First-principles data

We ran DFT-HSE06 on Cd₇Se₆Te (R3m) and found that its calculated widest gap near the Fermi level is 0.823 eV and its calculated gap between filled and empty levels is 0.823 eV. We ran DFT-PBEsol on Nb₄MnMo (P2/m) and found that its volume is 15.9 Å³/atom. When the (010) facet of AgCuNiSn (P2₁/m) (6.5 Å film) is calculated with DFT-HSE06, the work function is 4.55 eV. When a neutral Se vacancy (V_Se) (site 3 of 6) in BiSbSe₃ (Pmn2₁) (40-atom cell, from the pure elements) is calculated with rVV10, the formation energy is 1.53 eV. When a nanosheet of In₃Ga₃SSe₅ is calculated with DFT-HSE06, the calculated widest gap near the Fermi level is 2.372 eV and the calculated gap between filled and empty levels is 2.372 eV. We ran r2SCAN+rVV10 on a neutral Ti interstitial in Ti2C (P-3m1) (27-atom cell) and found that its density of states within about 0.4 eV of the Fermi level is 0.815 states/eV per atom. When the (100) facet of YPt₃As (I4mm) (8.0 Å film) is calculated with DFT-r2SCAN, the density of states within about 0.2 eV of the Fermi level is 0.613 states/eV per atom. When Ba6ZnIn3Ge4 (C2) is calculated with SOGGA (remark: doubtful: it includes the strain energy of another functional's geometry), the energy of mixing from Ba3Zn2Ge2 and Ba3In2Ge2 in the Immm structure is 3.678 meV/atom. We ran DFT-r2SCAN on a substitutional P impurity at the C site (P_C) (3-fold site) in Y₂Cr₂C₃ (C2/m) (1 in 12) and found that its density of states within about 0.4 eV of the Fermi level is 0.589 states/eV per atom. We ran PET-OMat-S (machine-learned potential) on the (101̄0) facet of Y₃AgAl₃Ge₂ (P6̄2m) (18.1 Å film) and found that its surface energy is 1.01 J/m2. We ran DFT-PBEsol on EuH2 (Pnma) and found that its lattice constant a is 5.932 Å, its lattice constant b is 3.628 Å, its lattice constant c is 6.902 Å, its density is 6.886 g/cm³, its mean distance to the nearest neighbour is 2.345 Å and its shortest distance between two atoms is 2.285 Å. Experimentally, it has a = 6.239, b = 3.796, c = 7.196 Å (diffraction, on the paper's own axes). When the (110) surface of Y2ZnIn (P4/mmm) (12.7 Å film) is calculated with DFT-HSE06, the density of states within about 0.2 eV of the Fermi level is 0.743 states/eV per atom. We ran vdW-DF-C09 on Ca3Au8Si3 (P-1) and found that its density of states within about 0.4 eV of the Fermi level is 0.356 states/eV per atom. We ran DFT-HSE06 on a substitutional Rh impurity at the Ge site (Rh_Ge) in In₂Ge₂O₇ (Fd3̄m) (1 in 8) (remark: doubtful) and found that its calculated widest gap near the Fermi level is 1.620 eV. Experimentally, undoped In2Ge2O7 (C2/m) has a band gap of 4.43 eV. When Ta₂MoO₆ (P4₂/mnm) is calculated with PET-MAD-S 1.6 (machine-learned potential), the bulk modulus is 233 GPa. When the (100) facet of AuSn (Pnma) (13.0 Å film) is calculated with DFT-HSE06, the calculated band gap is 0.00 eV. Measurements on bulk AuSn (B8_1, P63/mmc) find a band gap of 0 eV (a metal, no gap). We ran DFT-PBEsol on a substitutional Zn impurity at the Cd site (Zn_Cd) in MgCdHg₂Te₄ (R3m) (1 in 4) and found that its substitution energy is 0.06 eV. We ran PET-OMat-S (machine-learned potential) on MgLi₂SiSeS₃ (Cm) and found that its formation energy is -1.12 eV/atom. We ran r2SCAN+SOC on MgAuAg₃ (Cmcm) and found that its calculated band gap is 0.00 eV. When Mg₆Y₂Zr (P6/mmm) is calculated with DFT-HSE06, the density of states within about 0.4 eV of the Fermi level is 0.679 states/eV per atom. When the (11-20) surface of Hf4AuC2P (P-6m2) (6.6 Å film) is calculated with DFT-r2SCAN, the work function is 3.57 eV. We ran DFT-r2SCAN on the (010) facet of FePt₃Ga (C2/c) (21.7 Å film) and found that its density of states within about 0.2 eV of the Fermi level is 0.528 states/eV per atom, its spin polarisation near the Fermi level is -37.30 % and its largest spin moment on one atom is 3.454 μB. We ran rVV10 on a neutral Al-on-Pt antisite defect (Al_Pt) in RhPtAl₂ (Cmmm) (32-atom cell, from the pure elements) (remark: doubtful: it includes the strain energy of another functional's geometry) and found that its formation energy is 2.04 eV. When the (101̄0) facet of CoIn₈ (P6̄2m) (20.2 Å film) is calculated with DFT-HSE06 (remark: doubtful: it includes the strain energy of another functional's geometry), the surface energy is 0.50 J/m2. When the (001) facet of Sc₅Si₂Te₂ (Cmce) (10.8 Å film) is calculated with DFT-HSE06, the work function is 2.83 eV. When the (100) surface of FeCo5Ni2 (I4/mmm) (5.2 Å film) is calculated with DFT-PBEsol, the calculated band gap is 0.00 eV. We ran DFT-HSE06 on LiCaCoH₆ (F4̄3m) and found that its calculated smallest direct gap is 4.510 eV. We ran DFT-r2SCAN on Y₆C₂NTe₃ (C2/m) and found that its volume is 21.9 Å³/atom. We ran DFT-PBEsol on the (101) facet of Zr₂Ta₂Rh (I4/mmm) (6.5 Å film) and found that its density of states within about 0.2 eV of the Fermi level is 1.033 states/eV per atom. When a neutral Se-on-P antisite defect (Se_P) in Zn₄P₆N₁₂Se (I4̄3m) (46-atom cell, from the pure elements) is calculated with SevenNet-0 (machine-learned potential), the formation energy is 5.30 eV. When a thin (110)-oriented layer of InGaAs₂ (about 8 Å thick, with Sb for the outermost As) is calculated with DFT-HSE06, the ionization potential is 4.76 eV. We ran DFT-HSE06 on the (110) facet of Y₃Cu₂Al (P4/mmm) (4.9 Å film) and found that its work function is 3.16 eV.